Simulation summary

Formula & Space group & Case & Functional & Remark & Result & lab value \\
\hline
Cu2Se (copper selenide) & Pn-3m, cubic & at 1.5 GPa & r²SCAN & - & calculated band gap 1.9 eV & Cu2Se (phase not stated) at ambient pressure: band gap = 1.4 eV \\
Lu-Co-Al compound Lu2CoAl8 & P4/mmm, tetragonal & at 12 GPa & GGA-PBE & - & density of states within about 0.4 eV of the Fermi level 0.286 states/eV per atom & - \\
ZrMoPt4Si6 (zirconium molybdenum platinum silicide) & Pm, monoclinic & -1.5% uniaxial strain along [001] & GGA-PBEsol & - & volume 15 Å³/atom & - \\
1T-NbTe2 & P-3m1, trigonal & - & r²SCAN & - & density of states at the Fermi level 0.610 states/eV per atom; mean Fermi velocity 4.896 10⁵ m/s & - \\
KFe2F6 & C2/c & - & PBE+U & - & formation energy -2.8 eV/atom & - \\
Ga3PAs2 & P3m1, trigonal & +2.25% shear strain between [0001] and [1-100] & GGA-PBE & - & mean distance to the nearest neighbour 2.431 Å; shortest distance from Ga to its first shell of neighbours 2.387 Å; longest distance from Ga to its first shell of neighbours 2.488 Å & - \\
soda niter (NaNO3) & - & at 8 GPa & DFT-LDA & - & volume 10 Å³/atom & NaNO3 (R-3c) at ambient pressure: volume = 12.28 Å³/atom (diffraction) \\
Pb2Sn2S3Se & R3m & - & PET-MAD-S 1.6 (machine-learned potential) & - & lowest optical phonon at the zone centre (negative if imaginary) -26.10 cm⁻¹ & - \\
TaNbO5 (tantalum niobium oxide) & Pmn21, orthorhombic & - & HSE06@PBE & - & calculated smallest direct gap 4.799 eV & - \\
Ca2ZrTiO6 (calcium zirconium titanium oxide) & Pmm2, orthorhombic & - & SevenNet-l3i5 (machine-learned potential) & without LO-TO splitting & highest zone-center phonon 736 cm-1 & - \\
ZrSiC2 & P63mc, hexagonal & - & GGA-PBEsol & - & lattice constant a 3.284 Å; lattice constant c 11.23 Å; density 4.540 g/cm³; mean distance to the nearest neighbour 1.970 Å & - \\
Cu-In compound CuIn2 & P-3m1, trigonal & - & GGA-PBEsol & - & formation energy 0.1 eV/atom & - \\
Cu3V2Sb4 (copper vanadium antimonide) & P63/mmc, hexagonal & -2.25% uniaxial strain along [1-100] & GGA-PBE & - & calculated band gap 0.0 eV & - \\
AlBAs2 & Cmm2, orthorhombic & - & rev-vdW-DF2 & - & formation energy 0.4 eV/atom & - \\
B1 RbBr & - & at 2 GPa & r²SCAN & - & lattice constant a 6.682 Å; density 3.682 g/cm³; mean distance to the nearest neighbour 3.341 Å; shortest distance from Br to its first shell of neighbours 3.341 Å; longest distance from Br to its first shell of neighbours 3.341 Å; change in volume -10.23 % & RbBr (Fm-3m) at ambient pressure: density = 3.351 g/cm³ (single crystal, 298 K); RbBr (NaCl structure, Fm-3m) at ambient pressure: a = 6.87 Å \\
Cd4ZnS5 & Imm2 & - & Stillinger-Weber (force field) & - & bulk modulus 63 GPa & - \\
Li2Mn3GaO8 & R-3m & +0.75% shear strain between [11-20] and [0001] & PET-OMat-S (machine-learned potential) & - & energy relative to the unstrained cell 0.113 meV/atom; shear stress 0.442 GPa & - \\
hcp Pd & - & - & EAM (force field) & - & lowest optical phonon at the zone centre (negative if imaginary) 80.28 cm⁻¹ & - \\
Ga2AlPAs2 & I-4m2, tetragonal & - & GW (G0W0@PBE) & - & calculated smallest direct gap 1.902 eV & - \\
La2ScAlO6 (lanthanum scandium aluminum oxide) & C2/m, monoclinic & -1.5% biaxial strain in the (100) plane & DFT-LDA & - & energy relative to the unstrained cell 6.710 meV/atom; mean in-plane stress, positive in tension -6.132 GPa & - \\
BaMg2P2 (barium magnesium phosphide) & P-3m1, trigonal & +0.75% biaxial strain in the (0001) plane & r²SCAN & - & hole mass (harmonic mean over directions) 0.373 m_e & - \\
Ba2LaNbO6 & C2/m & -2% biaxial strain in the (001) plane & GGA-PBEsol & doubtful & hole mass (harmonic mean over directions) 2.857 m_e & - \\
ordered SnSe0.75S0.25 & Pm-3m, cubic & +1.2% biaxial strain in the (111) plane & SevenNet-0 (machine-learned potential) & - & volume 27 Å³/atom & - \\
InGaNAs & P3m1 & - & r²SCAN & - & volume 19 Å³/atom & - \\